When GaScO3 [R32] is calculated with GW (G0W0@PBE), the calculated bandgap is 5.69 eV. When Mo3ReS8 [Imm2] (+1.5% (010) biaxial strain) is calculated with LDA, the calculated bandgap is 0.00 eV. When Cu2InAlO4 [P-3m1] is calculated with PBE+D3, the calculated bandgap is 0.62 eV. When ZrSiO4 [Cmmm] (at 3 GPa) is calculated with LDA, the calculated bandgap is 1.35 eV. In experiments on ZrSiO4 (body-centred tetragonal, I41/amd) at ambient pressure, the band gap is 6.5 eV (approximate experimental value). When ScTaC2 [R-3m] (+0.8% (0001) biaxial strain) is calculated with PBEsol, the calculated bandgap is 0.00 eV. When YNbO4 [P21] (at p = 6 GPa) is calculated with PBEsol, the calculated bandgap is 2.45 eV. Measurements on YNbO4 (C2/c) find an optical gap of 4.4 eV (at an unstated temperature, from Tauc plots of transmittance, on a single crystal). When a nanosheet of ZrSSe is calculated with HSE06@PBE, the calculated bandgap is 1.48 eV. We ran GLLB-SC on Sb2O3 [Fdd2] and found that its calculated bandgap is 5.13 eV. Measurements on Sb2O3 (senarmontite, Fd-3m) find a band gap of 4.2 eV. When Cd2SSe [Cm] (Cm order with 50% unlike pairs) is calculated with HSE06@PBE, the calculated bandgap is 1.56 eV. When FeCoB [Pbcm] (under uniaxial strain of +1.5% in the [001] direction) is calculated with LAK, the calculated bandgap is 0.00 eV. We ran GW (G0W0@PBE) on ZnSiN2 [P3m1] (+1.2% (0001) biaxial strain) and found that its calculated bandgap is 1.60 eV. We ran HSE06@PBE on CsBrF [I4/mmm] (-0.75% biaxial strain in the (001) plane) and found that its calculated bandgap is 3.80 eV. When IrCo3Si4 [R3] (under uniaxial strain of -1% in the [0001] direction) is calculated with r2SCANh, the calculated bandgap is 0.00 eV. We ran HSE06 on Mg3H4Se5 [P-3m1] and found that its calculated bandgap is 3.52 eV. When cubic BaTiO3 (-3% (111) biaxial strain) is calculated with HSE06, the calculated bandgap is 3.02 eV. Experimentally, unstrained BaTiO3 (Pm-3m) has a band gap of 3.41 eV (thermal gap from high-temperature equilibrium conductivity (above 600 C), conductivity minimum vs PO2). When AgNa2N [P4/mmm] is calculated with PBE, the calculated bandgap is 0.00 eV. When Zn2HfSnO6 [R3] is calculated with HSE06+D3(BJ), the calculated bandgap is 4.25 eV. When BiFeO3 [R3c] is calculated with r²SCAN, the calculated bandgap is 0.00 eV. We ran LAK on ScGaB2N4 [Amm2] and found that its calculated bandgap is 2.62 eV. When Cu3TeS3Cl [R3m] is calculated with GW (G0W0@PBEsol), the calculated bandgap is 1.20 eV. When TaVO5 [P21/m] is calculated with PBEsol, the calculated bandgap is 1.54 eV. When Mg3CdN2I2 [Cmm2] is calculated with HSE06@PBE (remark: doubtful: the step to a band edge, which was taken from another method's bands, may not hold here), the calculated bandgap is 1.66 eV. When W3MoS7Se [P3m1] is calculated with HSE06@PBE, the calculated bandgap is 1.23 eV. We ran LDA on MoSeTe [Pm] (+1% uniaxial strain along [001]) and found that its calculated bandgap is 0.76 eV.